{"formula": "intermetallic RhPdZnGa(110) surface", "sg": "F-43m", "case": "17.0 Å thick", "xc": "vdW-DF3-opt1", "remark": "doubtful: it includes the strain energy of another functional's geometry", "surface energy per unit area [J m-2]": 1.47}
{"formula": "SrMnGe", "sg": "P4/nmm", "case": "(100) surface, 4.0 Å film", "xc": "HSE06", "calculated band gap Eg [eV]": 0.00}
{"formula": "SnS2 (tin disulfide)", "sg": "I41/amd", "case": "substitutional Ta impurity at the Sn site (Ta_Sn), 1/8 substitution", "experiment": "undoped SnS2 (P-3m1): band gap 2.28 eV (single crystal, XPS and inverse photoemission)", "xc": "HSE06", "calculated largest energy gap near the Fermi level [eV]": 1.057, "calculated gap between the highest occupied and lowest unoccupied levels [eV]": 0.000}
{"formula": "WTlOBr4", "sg": "C2/m", "xc": "BEEF-vdW", "mean density of states in a window of roughly ±0.4 eV centred on EF [states/eV per atom]": 0.584}
{"formula": "intermetallic ScHfIrPd(110) surface", "sg": "F-43m", "case": "4.6 Å thick", "xc": "HSE06", "electron work function [eV]": 3.63}
{"formula": "Cs2Li3At5", "sg": "C2/m", "xc": "PBEsol", "enthalpy of formation [eV/atom]": -1.31}
{"formula": "cobalt nickel boride (CoNi3B4)", "sg": "Pm", "xc": "r2SCAN", "average distance d_avg from Co to the 7 nearest atoms [Å]": 2.112, "average distance d_avg from Ni to the 7 nearest atoms [Å]": 2.138}
{"formula": "RbNiBr3", "sg": "P63/mmc", "case": "(10-10) surface, 12.5 Å film", "xc": "r2SCAN", "remark": "not the ground state", "surface energy per unit area [J m-2]": 0.11}
{"formula": "cinnabar-type HgSe", "sg": "P3221", "case": "Ir substituting for Hg, 1 in 12", "xc": "LDA", "substitution energy [eV]": 1.29}
{"formula": "Ga2TeS", "case": "neutral S-site vacancy (V_S) in a sheet, cell size N_atoms = 32", "xc": "r2SCAN", "calculated largest energy gap near the Fermi level [eV]": 0.884, "calculated gap between the highest occupied and lowest unoccupied levels [eV]": 0.884}
{"formula": "titanium tin niobium sulfide (TiSnNbS6)", "sg": "Cm", "case": "substitutional Bi impurity at the Sn site (Bi_Sn), 16.7% Bi-doped", "xc": "HSE06+D3(BJ)", "mean density of states in a window of roughly ±0.4 eV centred on EF [states/eV per atom]": 0.221}
{"formula": "NaBC", "sg": "P-6m2", "case": "substitutional Ge impurity at the B site (Ge_B), 1/12 substitution", "xc": "LDA", "remark": "doubtful: it includes the strain energy of another functional's geometry", "substitution energy [eV]": 2.56}
{"formula": "Sn2Ge6S4TeSe3", "sg": "Cm", "xc": "r2SCAN", "remark": "doubtful: it includes the strain energy of another functional's geometry", "enthalpy of formation [eV/atom]": -0.18}
{"formula": "intermetallic Fe3PtNi4", "sg": "I4/mmm", "xc": "PBEsol+DMFT", "largest long-lived d-shell local moment in the paramagnetic state [μB]": 2.451, "maximum short-time (τ = 0) d-shell moment [μB]": 2.708}
{"formula": "calcium hafnium vanadium oxide (CaHfV2O8)", "sg": "I-4m2", "xc": "PBEsol", "average volume per atom [Å³ per atom]": 12.3}
{"formula": "V3O7 (trivanadium heptoxide)", "sg": "Pmmn", "xc": "HSE06+D3(BJ)", "calculated gap between the highest occupied and lowest unoccupied levels [eV]": 1.886, "largest single-site spin moment (m_max) [μB]": 0.752}
{"formula": "AuAg", "sg": "Pmma", "case": "(100) surface, 11.9 Å film", "xc": "HSE06", "mean density of states in a window of roughly ±0.2 eV centred on EF [states/eV per atom]": 0.222}
{"formula": "Sc2GeSb2Te7", "sg": "P-3m1", "case": "Bi substituting for Te (next to 3 Sc), 1 in 21", "xc": "rVV10", "remark": "doubtful", "substitution energy [eV]": 1.92}
{"formula": "YNbO4", "sg": "P2/c", "case": "(010) surface, 5.4 Å film", "xc": "PBEsol", "conduction band minimum below the vacuum level [eV]": 3.10}
{"formula": "AlB3P4", "sg": "R3m", "case": "substitutional N impurity at the P site (N_P) (site 3 of 4), 1/16 substitution", "xc": "PBEsol", "mean density of states in a window of roughly ±0.4 eV centred on EF [states/eV per atom]": 0.054}
{"formula": "In2GaAs2Sb", "sg": "C2/m", "xc": "r2SCAN", "average volume per atom [Å³ per atom]": 23.3}
{"formula": "nickel vanadium fluoride (NiV2F12)", "sg": "P-1", "case": "neutral vanadium-site vacancy (v_V), cell size N_atoms = 45", "xc": "rVV10", "remark": "doubtful: the run may have ended in a false, metastable or unconverged electronic or spin state", "total spin moment per cell [μB]": 11}
{"formula": "iridium boride (IrB3)", "sg": "P-6m2", "xc": "r2SCAN", "mean density of states in a window of roughly ±0.4 eV centred on EF [states/eV per atom]": 0.406}
{"formula": "YZnAsO", "sg": "R-3m", "xc": "PBEsol", "harmonic mean of the directional hole effective masses [m_e]": 0.287, "isotropic shear modulus μ (Hill approximation) [GPa]": 53.20, "VRH-averaged elastic modulus E [GPa]": 135.4, "elastic tensor component C11 [GPa]": 177.9, "elastic tensor component C12 [GPa]": 69.12}
{"formula": "HfZn3Al2Ga", "sg": "C2/m", "xc": "HSE06", "calculated band gap Eg [eV]": 0.00}
{"formula": "Fe2PtNi", "sg": "I4/mmm", "case": "Zn substituting for Fe, 1 in 16", "xc": "r2SCAN", "substitution energy [eV]": -0.12}
{"formula": "Sb12P2Se14Te7", "sg": "P1", "case": "middle pair", "xc": "MACE-MPA-0 (machine-learned potential)", "remark": "doubtful: it includes the strain energy of another functional's geometry", "pair interaction energy (negative = attractive) [eV]": -0.055}
{"formula": "intermetallic TiIr2Ga", "sg": "I4/mmm", "case": "neutral Ir on the Ga site (Ir_Ga), cell size N_atoms = 32", "xc": "r2SCAN+SOC", "mean density of states in a window of roughly ±0.4 eV centred on EF [states/eV per atom]": 0.332}
{"formula": "intermetallic ZrPd3(100) surface", "sg": "I4/mmm", "case": "4.0 Å thick", "xc": "PET-OMat-S (machine-learned potential)", "surface energy per unit area [J m-2]": 1.74}
{"formula": "intermetallic V6Mo(100) surface", "sg": "C2/m", "case": "4.4 Å thick", "xc": "PET-MAD-S 1.6 (machine-learned potential)", "surface energy per unit area [J m-2]": 3.15}
{"formula": "magnesium vanadium oxide (Mg5VO6)", "sg": "C2/m", "xc": "HSE06", "lattice constant a [Å]": 5.172, "b lattice parameter [Å]": 8.962, "c-axis lattice parameter [Å]": 5.171}
{"formula": "Pt3S2Se2Te2", "sg": "P3m1", "case": "substitutional N impurity at the S site (N_S) (site 2 of 2), 1/8 substitution", "xc": "rVV10", "substitution energy [eV]": 3.38}